Calculated properties

We ran BEEF-vdW on monoclinic silver(I) carbonate [P21/m, monoclinic] and found that its mean atomic volume is 14.1 Å^3/atom. Experiment gives it a volume of 12.57 Å³/atom (diffraction).
We ran LDA on half-Heusler HfIrSb and found that its mean atomic volume is 20.1 Å^3/atom.
We ran PBEsol+D3 on monoclinic In2Ga2AsP2Sb [P2, monoclinic] (under 1.5 GPa) and found that its mean atomic volume is 24.8 Å^3/atom.
We ran PET-OMat-S (machine-learned potential) on hexagonal AgCuFe2O4 [P-6m2, hexagonal] and found that its mean atomic volume is 11.3 Å^3/atom.
We ran GGA-PBEsol on cubic Mg2Sc6N [Fm-3m, cubic] and found that its mean atomic volume is 20.6 Å^3/atom.
We ran PET-OMAD-S (machine-learned potential) on monoclinic HfO2 [P21/c] and found that its mean atomic volume is 11.3 Å^3/atom. Measurements on it find a volume of 11.53 Å³/atom (diffraction).
We ran GGA-PBEsol on orthorhombic YAuCuIn [Imm2, orthorhombic] and found that its mean atomic volume is 19.1 Å^3/atom.
We ran PET-OMat-S (machine-learned potential) on trigonal Hg3SSe2 [P3m1, trigonal] (under 4 GPa) and found that its mean atomic volume is 27.4 Å^3/atom.
When Sc3GaAlN5 [R3m] is calculated with r²SCAN, the mean atomic volume is 13.0 Å^3/atom.
We ran MACE-MPA-0 (machine-learned potential) on tetragonal Li2BaTiO4 [I-42m, tetragonal] and found that its mean atomic volume is 13.8 Å^3/atom.
We ran HSE on rhombohedral CrZrCN [R3m, rhombohedral] (remark: not the ground state) and found that its mean atomic volume is 10.9 Å^3/atom.
We ran MACE-MPA-0 (machine-learned potential) on monoclinic LaYTl2S4 [P2/m, monoclinic] and found that its mean atomic volume is 28.3 Å^3/atom.
When SnPbGe2 [Pmc21] (-1.6% biaxial strain in the (001) plane) is calculated with r²SCAN, the mean atomic volume is 29.5 Å^3/atom.
We ran HSE on La2Pd2GeAs [P-6m2] and found that its mean atomic volume is 22.7 Å^3/atom.
We ran SevenNet-0+D3(BJ) (machine-learned potential) on trigonal SnPtS4 [P-3m1, trigonal] and found that its mean atomic volume is 19.7 Å^3/atom.
When monoclinic TiNbMoSi6 [P2, monoclinic] is calculated with r²SCAN+SOC, the mean atomic volume is 13.9 Å^3/atom.
We ran N12 on NbNi2Si2 [I4/mmm] and found that its mean atomic volume is 12.7 Å^3/atom.
We ran BEEF-vdW on tetragonal HfPtPdAu [I-4m2, tetragonal] and found that its mean atomic volume is 17.2 Å^3/atom.
When orthorhombic Ga2Al4N3As3 [Pmm2, orthorhombic] is calculated with r²SCAN, the mean atomic volume is 15.7 Å^3/atom.
When trigonal Ag2SnH6 [P-3m1, trigonal] is calculated with r²SCAN+SOC, the mean atomic volume is 13.6 Å^3/atom.
When cubic KNa2Bi [Fm-3m, cubic] is calculated with SCAN, the mean atomic volume is 30.2 Å^3/atom.
We ran PET-OMAD-S (machine-learned potential) on trigonal LiMgTeI [P3m1, trigonal] and found that its mean atomic volume is 29.7 Å^3/atom.
We ran PET-OMAD-S (machine-learned potential) on YSc3Ag4 [Im-3m] and found that its mean atomic volume is 20.3 Å^3/atom.
When monoclinic Ba2SrAl2AsP3 [Cm, monoclinic] is calculated with GGA-PBEsol, the mean atomic volume is 25.8 Å^3/atom.